* L12 Ni3Cu (111): r2SCAN meta-GGA vacuum work function 4.95 eV
* MgMn2SnO6 [R3]: r2SCAN+U largest atomic magnetic moment 4.05 Bohr magnetons, net magnetization 0.86 T, FM stabilisation energy against the most favourable competing order 23 meV per magnetic atom
* Ba3InN [C2/m], neutral N vacancy, N-rich: r2SCAN meta-GGA E_f 1.40 eV
* Zr2O [Pbcn], (101) surface: r2SCAN meta-GGA vacuum work function 3.11 eV
* Ca3Hf2O7 [Cmc21]: r2SCAN meta-GGA crystal density 6.13 g/cm³, energy above the convex hull of competing phases 20 meV atom⁻¹, atomization energy per atom 6.80 eV atom⁻¹
* PrCrTeO6 (10-12) [P-31c]: HSE06, as a correction to r2SCAN+rVV10 (remark: 4f levels left out) IP (HSE06) 7.38 eV, E_vac − E_CBM (HSE06, most stable face) 2.97 eV
* Tc3Ni [Pm-3m]: r2SCAN meta-GGA total magnetic moment per atom 0.00 μB per atom
* InSbS (100) [C2/m]: band alignment in G0W0 (on r2SCAN's bands) G0W0 ionization potential 5.76 eV, E_vac − E_CBM (G0W0, most stable face) 4.27 eV
* MnPt2 (116) [I41/amd]: RPBE E_ads(H) from RPBE -0.39 eV, energy of adsorption of CH3 (GGA-RPBE) 0.69 eV, DFT-RPBE adsorption energy of atomic hydrogen minus that of CH3 -1.08 eV
* Ca2CuO3 [Immm]: r2SCAN meta-GGA crystal density 4.28 g/cm³, energy above the convex hull of competing phases -7 meV atom⁻¹, atomization energy per atom 5.18 eV atom⁻¹ [experimental value: density 4.21 g/cm³ (single crystal, X-ray density)]
* Sr15CdSn16O48 [I-42m]: HSE06 hybrid DFT volume per atom 13.1 Å3/atom
* Ca2Bi2Se5 [P-3m1]: HSE06+D3 computed smallest valence-to-conduction band separation at the same k-point 1.28 eV, computed E_g (with SOC) 0.49 eV, crystal density 6.25 g/cm³, energy above the convex hull of competing phases 17 meV atom⁻¹
* Th3P4-type Th3As4: HSE06 hybrid DFT computed band gap 0.59 eV [experimental value: band gap 0.39 eV (experimental value quoted from Schoenes et al.)]
* CdBeS2 [I-42d]: r2SCAN meta-GGA E_form -0.98 eV atom⁻¹
* TaPd12In3 (100) [Cmmm]: r2SCAN meta-GGA vacuum work function 4.39 eV
* CaScO2Cl [C2/m]: r2SCAN meta-GGA volume per atom 17.3 Å3/atom
* PbC2O4 [C2/c]: r2SCAN+rVV10 self-trapped hole (STH) binding energy 0.668 eV, STH level depth 2.32 eV
* MgSi [P21/m], dilute W impurity: r2SCAN meta-GGA enthalpy of dissolution per W atom 1.09 eV, W solution enthalpy at saturation 2.03 eV, ΔV per W atom -17.7 Å3
* Y2ThN [Immm]: r2SCAN+rVV10 (remark: the magnetic order is undecided) total magnetic moment per atom 0.15 μB per atom
* Bi3TeO7 (100) [C2221]: r2SCAN meta-GGA (remark: perhaps lowered by a distortion) surface energy 0.03 J m-2
* PtCr2O8 (001) [C2/m], no spin: r2SCAN+D4 ionization energy 8.07 eV
* NiAs-type ZrTe (20-21) [P63/mmc]: r2SCAN+rVV10 surface energy 1.10 J m-2
* YPt5As [P4/mmm], (001) surface: r2SCAN meta-GGA vacuum work function 5.25 eV
* CaHoV2O6 [Pc]: r2SCAN+U (remark: 4f moments left out) total magnetic moment per atom 0.30 μB per atom
* HfTi7Sn16O32 [I222]: r2SCAN meta-GGA crystal density 5.55 g/cm³, energy above the convex hull of competing phases 31 meV atom⁻¹, atomization energy per atom 5.48 eV atom⁻¹
* CaMnSi [P4/nmm]: r2SCAN meta-GGA total magnetic moment per atom 0.00 μB per atom
* double perovskite Sr2CuTeO6 (001), against: InP: band alignment (HSE06, as a correction to r2SCAN+rVV10) E_CBM − E_CBM(InP) at the HSE06 level 2.68 eV, E_v(InP) − E_v at the HSE06 level -0.98 eV, barrier height min(Φ_e, Φ_h) from InP at the HSE06 level -0.98 eV
* zircon (ZrSiO4), H_i: r2SCAN, against HSE06's band edges depth of the donor charge transition level from the CBM 1.82 eV, E_A − E_V 4.63 eV, depth ΔE of the deepest defect level from the closer of E_c and E_v 1.82 eV, ΔE_form(H_i, q = +1, E_F = E_VBM) for a H2 gas reservoir -1.88 eV
* CuGaTeS [I212121]: r2SCAN+rVV10 crystal density 5.42 g/cm³, energy above the convex hull of competing phases 65 meV atom⁻¹, atomization energy per atom 3.62 eV atom⁻¹
* Ba3SiO5 (101) [I4/mcm]: r2SCAN meta-GGA surface energy 0.81 J m-2
* ZrAsSe [Immm]: r2SCAN+rVV10 total magnetic moment per atom 0.00 μB per atom
* orthorhombic HoFeO3: r2SCAN+rVV10, without spin-orbit coupling, averaged at 300 K, over all directions mean hole effective mass m_h* 2.22 m_0